Calculated properties

- MgTi2H7 (space group R-3m): DFT (PBE) magnetic moment per atom 0.00 μB per atom
- MgNiTiO4 (space group Imma): r2SCAN+U maximum altermagnetic splitting ΔE_max 0.29 eV, avg. altermagnetic splitting ΔE_avg 0.041 eV, energy by which the lowest altermagnetic ordering is favored over its best non-AM competitor 25.8 meV per magnetic atom
- SrCu2SiS4 (space group I-42m): HSE06 hybrid DFT calculated band gap Eg 2.54 eV; vs measured: SrCu2SiS4 (P3121): band gap 3.04 eV (powder, 295 K, diffuse reflectance)
- B2 ScAg: DFT (PBE) bulk elastic modulus 82 GPa
- rock-salt BaTe (space group Fm-3m): DFT (PBE) ΔHf -1.82 eV atom⁻¹; vs measured: formation enthalpy -269.6 kJ/mol
- ordered Cs0.5Na0.5AgTe (space group P-6m2): r2SCAN meta-GGA clamped-ion permittivity ε∞ computed with the r2SCAN functional 7.11
- 4H-BaRhO3 (space group P63/mmc): r2SCAN meta-GGA calculated band gap Eg 0.00 eV
- SrPd2Be2 (space group Fddd): DFT (PBE) calculated band gap Eg 0.00 eV
- EuFe2Si2 (space group I4/mmm): r2SCAN meta-GGA V/N 16.2 A^3/atom
- strontium chloride fluoride (SrClF) (space group I4_1md): r2SCAN meta-GGA magnetic moment per atom 0.00 μB per atom
- Ti4RuB2 (space group Cmmm): r2SCAN meta-GGA V/N 12.6 A^3/atom
- CsDyS2 (space group P6_3/mmc): r2SCAN+rVV10 crystal density 5.24 g/cm^3, E_hull (compound itself excluded from the hull) -153 meV/atom